{"compound": "ordered Si₀.₅Ge₀.₅O₂", "space_group": "Cmmm", "method": "DFT-PBEsol", "remark": "without LO-TO splitting", "top optical phonon [cm⁻¹]": 872}
{"compound": "ordered CaTe₀.₂₅S₀.₇₅", "space_group": "Pm3̄m", "method": "DFT (LDA)", "hole mass (harmonic mean over directions) [m_e]": 0.372}
{"compound": "ilmenite-type ZnTiO₃", "space_group": "R3̄", "method": "DFT-PBEsol", "density [g/cm³]": 5.218, "mean distance to the nearest neighbour [Å]": 1.902, "lattice constant a [Å]": 5.068, "lattice constant c [Å]": 13.84, "mean distance from the Zn site to its 6 nearest neighbours [Å]": 2.120, "experimental value": "density = 5.16 g/cm³, a = 5.079, c = 13.927 Å (ilmenite)"}
{"compound": "TaNbMo", "space_group": "P3m1", "method": "PET-OMat-S (machine-learned potential)", "shear modulus (Hill average) [GPa]": 51.15, "Young's modulus (Hill average) [GPa]": 141.5, "elastic constant C11 [GPa]": 272.2, "elastic constant C12 [GPa]": 174.5, "elastic constant C13 [GPa]": 172.7, "elastic constant C33 [GPa]": 238.9}
{"compound": "Si₂N₂O", "space_group": "Cmc2₁", "system": "+2% [010] uniaxial strain", "method": "PET-OMat-S (machine-learned potential)", "volume [Å³ per atom]": 12.3, "experimental value": "unstrained Si2N2O (Cmc21): volume = 11.81 Å³/atom (diffraction)"}
{"compound": "LaRu2P2", "space_group": "I4/mmm", "method": "DFT-PBEsol", "density [g/cm³]": 7.844, "mean distance to the nearest neighbour [Å]": 2.495, "lattice constant a [Å]": 4.014, "lattice constant c [Å]": 10.59, "mean distance from the P site to its 4 nearest neighbours [Å]": 2.317, "experimental value": "a = 4.025, c = 10.662 Å (ThCr2Si2-type tetragonal, powder X-ray diffraction)"}
{"compound": "ordered Ba₀.₇₅Sr₀.₂₅F₂", "space_group": "Pm3̄m", "method": "DFT-PBEsol", "volume [Å³ per atom]": 18.4}
{"compound": "HfTi₂N₃", "space_group": "I4/mmm", "method": "PET-OMAD-S (machine-learned potential)", "shear modulus (Hill average) [GPa]": 153.8, "Young's modulus (Hill average) [GPa]": 382.6, "elastic constant C11 [GPa]": 462.0, "elastic constant C12 [GPa]": 204.8, "elastic constant C13 [GPa]": 96.70, "elastic constant C33 [GPa]": 520.3}
{"compound": "PtCu2Al", "space_group": "Fm-3m", "method": "DFT-r2SCAN", "density of states within about 0.2 eV of the Fermi level [states/eV per atom]": 0.303, "mean Fermi velocity [10⁵ m/s]": 10.76, "Drude plasma energy (mean over directions) [eV]": 8.460, "resistivity times mean free path, ρλ (mean over directions) [10⁻¹⁶ Ω m²]": 7.454}
{"compound": "AlB2-type TaB2", "space_group": "P6/mmm", "method": "PET-MAD-S 1.6 (machine-learned potential)", "remark": "without LO-TO splitting", "top optical phonon [cm⁻¹]": 831}
{"compound": "LaYO₃", "space_group": "P3m1", "system": "at 6 GPa", "method": "PET-MAD-S 1.6 (machine-learned potential)", "volume [Å³ per atom]": 14.3}
{"compound": "Mg3Sb2", "space_group": "P-3m1", "system": "at 2 GPa", "method": "DFT (LDA)", "lowest optical phonon at the zone centre (negative if imaginary) [cm⁻¹]": 79.31}
{"compound": "InGaN2", "space_group": "P-4m2", "system": "-2% biaxial strain in the (110) plane", "method": "DFT-PBE", "volume [Å³ per atom]": 13.6}
{"compound": "cubic perovskite CsCaF₃", "method": "RPBE", "calculated band gap [eV]": 6.94}
{"compound": "cubic perovskite CsHgF₃", "system": "at 10 GPa", "method": "WC", "remark": "doubtful", "hole mass (harmonic mean over directions) [m_e]": 0.856}
{"compound": "HfTiWC2", "space_group": "R3m", "method": "MACE-MPA-0 (machine-learned potential)", "lowest optical phonon at the zone centre (negative if imaginary) [cm⁻¹]": 80.36}
{"compound": "ScGaN2", "space_group": "P3m1", "system": "on the lattice of ScInN2", "method": "GW (G₀W₀@PBEsol)", "calculated band gap [eV]": 2.15}
{"compound": "B1 CaS", "method": "DFT-r2SCAN", "volume [Å³ per atom]": 23.2, "experimental value": "volume = 23.03 Å³/atom (diffraction)"}
{"compound": "CaF2-type PtGa₂", "system": "-2% isotropic strain within the (110) plane", "method": "DFT (LDA)", "calculated band gap [eV]": 0.00, "experimental value": "unstrained PtGa2 (CaF2 type, Fm-3m): band gap = 0 eV (a metal, no gap)"}
{"compound": "GaAl₂N₃", "space_group": "P3m1", "method": "PBEsol on HSE06 bands with spin–orbit coupling", "electron mobility at 300 K (mean over directions) [cm²/(V s)]": 473.8, "electron mobility at 300 K (in the basal plane) [cm²/(V s)]": 470.9, "electron mobility at 300 K (along c) [cm²/(V s)]": 479.5, "hole mobility at 300 K (mean over directions) [cm²/(V s)]": 31.29, "hole mobility at 300 K (in the basal plane) [cm²/(V s)]": 45.75, "hole mobility at 300 K (along c) [cm²/(V s)]": 2.360}
{"compound": "hcp Os", "method": "DFT-PBEsol", "remark": "without LO-TO splitting", "top optical phonon [cm⁻¹]": 221}
{"compound": "hcp La", "space_group": "P63/mmc", "method": "optB88-vdW", "volume [Å³ per atom]": 38.8, "experimental value": "La (Fm-3m): volume = 37.13 Å³/atom (diffraction)"}
{"compound": "ordered K₀.₅Na₀.₅", "space_group": "Pm3̄m", "method": "DFT-PBEsol", "bulk modulus [GPa]": 5}
{"compound": "ordered CdS₀.₅Se₀.₅", "space_group": "P4̄m2", "method": "DFT-PBEsol", "lowest optical phonon at the zone centre (negative if imaginary) [cm⁻¹]": 48.16, "mean lattice thermal conductivity at 300 K [W/(m K)]": 9.284, "lattice thermal conductivity across the c axis at 300 K [W/(m K)]": 9.420, "lattice thermal conductivity along the c axis at 300 K [W/(m K)]": 9.013, "mean lattice thermal conductivity at 300 K with a single isotope of each element [W/(m K)]": 9.576}
{"compound": "LiAu₂Al", "space_group": "Fm3̄m", "method": "DFT-PBEsol", "density of states within about 0.2 eV of the Fermi level [states/eV per atom]": 0.247, "mean Fermi velocity [10⁵ m/s]": 12.95, "shear modulus (Hill average) [GPa]": 38.80, "Young's modulus (Hill average) [GPa]": 104.6, "elastic constant C11 [GPa]": 137.4, "elastic constant C12 [GPa]": 103.1}
{"compound": "PbAl₂C₂", "space_group": "P3̄m1", "method": "SevenNet-l3i5 (machine-learned potential)", "elastic constant C44 [GPa]": 16.80, "Poisson's ratio (Hill average)": 0.332, "longitudinal speed of sound in a polycrystal [km/s]": 5.002, "transverse speed of sound in a polycrystal [km/s]": 2.507, "elastic Debye temperature [K]": 341.1}
{"compound": "LuBO₃", "space_group": "R3̄c", "system": "lattice parameters set to ScBO₃ values", "method": "DFT-PBEsol", "calculated band gap [eV]": 5.36}
{"compound": "antifluorite K₂Se", "method": "DFT-PBEsol", "shear modulus (Hill average) [GPa]": 8.79, "Young's modulus (Hill average) [GPa]": 22.58, "elastic constant C11 [GPa]": 30.90, "elastic constant C12 [GPa]": 10.82, "elastic constant C44 [GPa]": 8.04}
{"compound": "Mg2FeH6", "space_group": "Fm-3m", "method": "DFT-HSE06", "calculated smallest direct gap [eV]": 4.244}
{"compound": "Cu", "space_group": "Fm-3m", "method": "SevenNet-0 (machine-learned potential)", "volume [Å³ per atom]": 11.8, "experimental value": "volume = 11.60 Å³/atom (diffraction)"}
{"compound": "rutile SnO2", "space_group": "P42/mnm", "system": "-1.5% biaxial strain in the (001) plane", "method": "MACE-MPA-0 (machine-learned potential)", "volume [Å³ per atom]": 12.3, "experimental value": "unstrained SnO2 (P42/mnm): volume = 11.92 Å³/atom (diffraction)"}
{"compound": "TiMoAl₂", "space_group": "I4/mmm", "method": "DFT-PBEsol", "energy of formation [eV per atom]": -0.32}